* H4CoNBr3 (space group P63): r2SCAN-L magnetization M 0.33 Bohr magnetons per atom
* LuAuP2 (space group P4/nmm): hybrid DFT (HSE06) calculated E_gap 0.00 eV
* NaCrO2 (space group C2/m): hybrid DFT (HSE06) magnetization M 0.00 Bohr magnetons per atom
* CmPt2 (space group Fd-3m): DFT (LDA) frequency of the lowest Γ-point optical mode (negative values denote imaginary frequencies) 44.35 1/cm
* InAl4As4Sb (space group R3m), -1% isotropic strain within the (0001) plane: SCAN (remark: doubtful) conduction-band effective mass 0.10 m₀
* BiNbO4 (space group Cmc21), +1.5% biaxial strain in the (001) plane: DFT (PBEsol) volume 14.0 A^3/atom; vs measured: unstrained BiNbO4 (P-1): volume 13.55 Å³/atom (diffraction)
* WMoS2Se2 (space group P-6m2): rev-vdW-DF2 formation energy per atom -0.78 eV/atom
* Ag5Au2 (space group C2/m), -2% isotropic strain within the (100) plane: SCAN+rVV10 calculated E_gap 0.00 eV
* SiP (space group R3m): r2SCAN+D3(BJ) calculated E_gap 0.45 eV; vs measured: SiP (Cmc21): band gap 1.71 eV
* Sn2Ge3C (space group P3m1): DFT (r2SCAN) unit-cell parameter a 3.967 Å, c 9.884 Å, ρ 5.761 g/cm3, nearest-neighbor distance averaged over all atoms 2.296 Å
* HfAu5Zn4 (space group P4/mmm): MACE-MPA-0 (machine-learned potential) frequency of the lowest Γ-point optical mode (negative values denote imaginary frequencies) 32.87 1/cm
* LaFBr2 (space group R3m): SCAN+rVV10 formation energy per atom -3.21 eV/atom
* Hf8Ru3Zn (space group P4/mmm): DFT (PBEsol) ρ 13.61 g/cm3, nearest-neighbor distance averaged over all atoms 2.802 Å, unit-cell parameter a 3.215 Å, average distance from the Hf site to its first coordination shell 3.072 Å
* CdAsI (space group P21/m), +3% isotropic strain within the (001) plane: rVV10 density of electronic states g(E) within roughly 0.2 eV on either side of the Fermi level 0.224 states/eV per atom, strain energy 6.980 meV atom⁻¹, average in-plane stress (tensile positive) 1.042 GPa
* SrCaPd2Al4Si2 (space group C2): DFT (r2SCAN) ρ 4.394 g/cm3, nearest-neighbor distance averaged over all atoms 2.645 Å, unit-cell parameter a 5.910 Å, lattice constant b 11.00 Å, c 5.875 Å, β (conventional cell) 92.90 °
* ZrTaNi2Si4 (space group P4mm): DFT (r2SCAN) volume 14.4 A^3/atom